Simulation summary

DFT-LDA gives the (001) surface of CaI2 [Pnnm] (4.5 Å film) an ionization potential (IP) of 6.91 eV.
GGA-PBEsol predicts that a substitutional Si impurity (SiC) in a sheet of C (1 in 32) has a theoretical occupied-unoccupied gap of 0.107 eV.
GGA-PBE gives the (100) surface plane of rutile HfO$_{2}$ [P4$_{2}$/mnm, no. 136] (9.6 Å film) a conduction band minimum below the vacuum level of 3.35 eV. Measurements on HfO2 (phase not stated) find an electron affinity of 2.7 eV.
GGA-PBEsol predicts that the (100) surface of IrCoGeSi [P21] (13.9 Å film) has a workfunction of 4.64 eV.
optB88-vdW predicts that a neutral B antisite on the C site (BC) (next to 2 C and 2 N) in orthorhombic BC$_{2}$N [Pmm2, no. 25] (32-atom cell, from the pure elements) (remark: doubtful: it includes the strain energy of another functional's geometry) has a formation energy of -1.18 eV.
GGA-PBEsol gives B1 RbBr a mean atomic volume of 40.0 Å³ per atom. Measurements on RbBr (Fm-3m) find a volume of 40.65 Å³/atom (diffraction).
vdW-DF predicts that a 2D sheet of hexagonal zirconium sulfide ZrS$_{2}$ [P6$_{3}$/mmc, no. 194] (1 layer) has a ΔH$_{f}$ of -1.57 eV/atom.
rev-vdW-DF2 gives a 2D sheet of α-GeSe [Pnma, no. 62] (2 layers) a cleavage energy of 0.50 J/m2.